With RPBE, we obtain for Co4HfVSi4 (Cmmm) (remark: doubtful) a ΔE_f of -0.5 eV/atom.
Calculations on WMoAgAl5 (P4/mmm) (+3.6% biaxial strain in the (100) plane) with r²SCAN yield a lattice constant c of 8.560 Å, a ρ of 6.832 g/cm³, an average nearest-neighbor distance ⟨d_NN⟩ of 2.727 Å, a distance from molybdenum to the closest atom in its first coordination shell of 2.727 Å, a maximum distance from Mo to its first-shell neighbors of 2.986 Å and a (100) out-of-plane strain of -3.372 %.
Calculations on CdHgS2 (P3m1) with PBE yield a computed bandgap of 0.2 eV.
Measurements on SiO2 (P3121) find a Debye temperature of 572 K (α, calorimetric, from low-temperature specific heat). With Vashishta (force field), we obtain for quartz (SiO2) (P3121) a θ_D^el of 455.4 K.
With PBEsol, we obtain for NaSi (C2/c) (+1.6% biaxial strain in the (001) plane) a computed minimum direct energy gap of 1.177 eV.
With PBE, we obtain for GdZnTl (P63/mmc) (+1.6% biaxial strain in the (0001) plane) a largest atomic spin magnetic moment of 7.082 μ_B.
With PBEsol, we obtain for YCrGe3 (P63/mmc) (spins alternating (0001) planes) a cell volume per atom of 17 Å^3/atom.
Calculations on HfNb3O8 (Immm) with LDA yield a ΔE_f of -3.2 eV/atom.
With B3LYP, we obtain for Bi6TeSe5 (P3m1) a computed bandgap of 0.5 eV.
Calculations on ScIn3O6 (R3) with SevenNet-0+D3(BJ) (machine-learned potential) (remark: without LO-TO splitting) yield a highest phonon wavenumber at q = 0 (without LO–TO splitting) of 583 1/cm.
With PBEsol, we obtain for Ba2Ag2CS (P-6m2) a ρ of 6.392 g/cm³, an average nearest-neighbor distance ⟨d_NN⟩ of 2.679 Å, a cell parameter a of 4.265 Å, a lattice constant c of 8.814 Å and an average distance from the S site to its 3 nearest neighbors of 2.462 Å.
Calculations on rhombohedral LaGaO3 (R-3c) (+1.5% biaxial strain in the (0001) plane) with PBE yield a min. optical phonon freq. at Γ (imag. as negative) of 40.82 1/cm.
Calculations on TaW3Si8 (I4/mmm) (+3% uniaxial strain along [001]) with PBEsol yield a computed bandgap of 0.0 eV.
Experiment gives unstrained NaCl (Fm-3m) a volume of 21.99 Å³/atom (293 K, diffraction). With PBEsol, we obtain for rock-salt NaCl (Fm-3m) (+3% uniaxial strain along [111]) a cell volume per atom of 22 Å^3/atom.
With WC, we obtain for GaBN2 (R3m) (at 20 GPa) a cell volume per atom of 8 Å^3/atom.
With optB88-vdW, we obtain for NbTi2MoS8 (P-6m2) a density of states N(E) averaged over approximately E_F ± 0.4 eV of 0.382 states/eV per atom.
With PBEsol, we obtain for Hf2V2Si3Ge (Pm) a ΔE_f of -0.5 eV/atom.
With PBE, we obtain for TlAuNP (R3m) (at 3 GPa) a DOS at the Fermi level of 0.629 states/eV per atom and an average Fermi velocity of 5.258 10⁵ m/s.
Calculations on Sn2Ge2SeTe3 (Cm) (-0.8% uniaxial strain along [001]) with AM05 (remark: doubtful) yield a CBM effective mass of 0.27 m_e.
Calculations on NiCu3 (C2/m) (+0.75% biaxial strain in the (001) plane) with EAM (force field) yield an elastic strain energy of 0.751 meV/atom and a half-trace of the in-plane stress tensor (compression negative) of 1.341 GPa.
In experiments on unstrained Bi4Ti3O12 (phase not stated), the band gap is 3.1 eV. With PBE0, we obtain for Bi4Ti3O12 (C2/m) (+1.6% biaxial strain in the (001) plane) a computed bandgap of 3.9 eV.
Experiment gives GaN (P63mc) a volume of 11.52 Å³/atom (diffraction). Calculations on GaN with AM05 yield a cell volume per atom of 11 Å^3/atom.
Calculations on GaInAsSb (R3m) (+1.5% uniaxial strain along [0001]) with SevenNet-0 (machine-learned potential) yield an elastic strain energy of 1.150 meV/atom and a uniaxial stress (+ tensile, − compressive) of 0.831 GPa.
Calculations on TiSiO4 (P-421m) with r²SCAN yield a harmonic average of the effective mass of holes over crystal directions of 1.898 m_e.
Calculations on BaCaVO4 (I4mm) with LDA yield a cell volume per atom of 13 Å^3/atom.
Calculations on ordered Sn0.3125Ge0.0625Si0.625 (P2) with HSE06 yield a computed minimum direct energy gap of 0.483 eV.
With HSE06@PBE, we obtain for CdZnGa4O8 (F-43m) a computed minimum direct energy gap of 3.603 eV.
With PBE, we obtain for TiWCo4 (F-43m) a density of states N(E) averaged over approximately E_F ± 0.2 eV of 1.570 states/eV per atom, a spin polarisation in the vicinity of the Fermi level of -11.36 % and a largest atomic spin magnetic moment of 0.306 μ_B.
As measured, unstrained Ta (Im-3m) has a volume of 18.01 Å³/atom (diffraction). With TPSS, we obtain for Ta (Im-3m) (+1.5% biaxial strain in the (110) plane) a cell volume per atom of 18 Å^3/atom.
Calculations on Ni2InSb (Immm) (at 2 GPa) with PBE yield a cell parameter a of 4.508 Å, a b lattice parameter of 4.505 Å, a lattice constant c of 6.371 Å, a ρ of 9.085 g/cm³, an average nearest-neighbor distance ⟨d_NN⟩ of 2.759 Å and a distance from nickel to the closest atom in its first coordination shell of 2.758 Å.
Calculations on TaNbCN (P3m1) with SCAN yield a density of states N(E) averaged over approximately E_F ± 0.2 eV of 0.384 states/eV per atom and an average Fermi velocity of 4.628 10⁵ m/s.
With rev-vdW-DF2, we obtain for SbVAs2F2 (P-6m2) (on the lattice of SbNbAs2F2) a computed bandgap of 0.0 eV.